First-principles data

DFT (r2SCAN) predicts that hcp yttrium (spin-unpolarized) has a mean atomic volume of 33.5 Å3/atom. Experiment gives Y (P63/mmc) a volume of 33.01 Å³/atom (diffraction).